Computed values

* In5AlAs6 (P-4m2), lattice fixed to that of In5AlP6: DFT (PBEsol) theoretical band-gap energy 0.48 eV
* BaYCuS3 (Cmcm): hybrid DFT (HSE06) theoretical band-gap energy 2.15 eV
* FrHO (Cmc21): DD-r²SCANH theoretical band-gap energy 6.27 eV
* KMgCuSe2 (P2/c), under 4 GPa: DFT (LDA) theoretical band-gap energy 1.66 eV
* Sn3GeO8 (Pmmm): hybrid DFT (HSE06) theoretical band-gap energy 2.78 eV
* PbGeAs2 (I-42d): DFT (LDA) theoretical band-gap energy 0.00 eV
* 4H-SiC: MN12-SX theoretical band-gap energy 3.27 eV [measured: band gap 3.2 eV (4H, scanning tunnelling spectroscopy)]
* GaAl2N3 (P-3m1), +1.2% shear deformation between [0001] and [1-100]: DFT (PBEsol) theoretical band-gap energy 2.72 eV [measured: GaAl2N3 (alloy, P63mc): band gap 4.87 eV (film, optical transmittance and reflectance)]
* Ti2SiSb3 (P-4m2): MS2 theoretical band-gap energy 0.00 eV
* ScRhNi2 (P4/mmm): r²SCAN+rVV10 theoretical band-gap energy 0.00 eV
* CsPtH2 (Cmcm): hybrid DFT (HSE06) theoretical band-gap energy 0.00 eV
* BaCd2S3 (Immm), lattice fixed to that of BaSr2S3: hybrid DFT (HSE06) theoretical band-gap energy 1.23 eV
* ScY2P (R-3m): TPSS theoretical band-gap energy 0.00 eV
* WVCSi (Pmm2): DFT (r2SCAN) theoretical band-gap energy 0.00 eV
* LaYV2O8 (I-4m2), at 12 GPa: DFT (r2SCAN) theoretical band-gap energy 3.38 eV
* TiRh4 (I4/mmm): hybrid DFT (HSE06) theoretical band-gap energy 0.00 eV